DFT results

Task: estimate the r²SCAN+rVV10 result for tetragonal Bi₂La₄O₃ (space group P4₂/nnm).
Answer: volume per atom 24.9 A^3/atom

Task: estimate the DFT-PBEsol result for hexagonal C₃Nb₃Si (space group P6₃/mmc).
Answer: volume per atom 11.7 A^3/atom

Q: What does DFT-r2SCAN give for cubic As₄Cs₃KSi₄Te₄ (space group P-43m)?
A: The volume per atom is 48.9 A^3/atom.

Q: What does DFT-r2SCAN give for hexagonal S₄TaTi₃ (space group P-6m2)?
A: The volume per atom is 14.9 A^3/atom.

Task: estimate the optB86b-vdW result for tetragonal LiSb₂Th (space group P4/nmm).
Answer: volume per atom 25.4 A^3/atom

Task: estimate the r²SCAN+rVV10 result for trigonal Mo₅Ru (space group P-3m1).
Answer: volume per atom 15.2 A^3/atom

Task: estimate the r²SCAN+rVV10 result for tetragonal Ag₂AlInTe₄ (space group I-4).
Answer: volume per atom 31.8 A^3/atom

Q: What does r²SCAN+rVV10 give for CdTe3 (space group C2/c)?
A: The volume per atom is 32.4 A^3/atom.

Q: What does r²SCAN+rVV10 give for monoclinic Bi₂HfO₄S (space group Pc)?
A: The volume per atom is 15.3 A^3/atom.

Task: estimate the r²SCAN+rVV10 result for YIn11N12 (space group Cm).
Answer: volume per atom 15.7 A^3/atom

Experimentally, GaN (P63mc) has a volume of 11.52 Å³/atom (diffraction).
Q: What does r²SCAN+rVV10 give for tetragonal gallium nitride (GaN) (space group P4/nmm)?
A: The volume per atom is 12.0 A^3/atom.

Q: What does r²SCANh give for tetragonal ordered In₀.₄Al₀.₆As (space group I-4m2)?
A: The volume per atom is 24.8 A^3/atom.

Task: estimate the r²SCAN+rVV10 result for Sn4Bi3 (space group I-43d).
Answer: volume per atom 30.0 A^3/atom

Measurements on Te2O5 (P21) find a volume of 13.85 Å³/atom (diffraction).
Task: estimate the HSE06+D3 result for monoclinic ditellurium pentoxide (Te₂O₅) (space group P2₁).
Answer: volume per atom 13.6 A^3/atom

Task: estimate the DFT-r2SCAN result for NaBaMgGaS4 (space group I-4).
Answer: volume per atom 24.1 A^3/atom

Q: What does HSE06+D3 give for orthorhombic Sc₂Se₂Te (space group Immm)?
A: The volume per atom is 25.2 A^3/atom.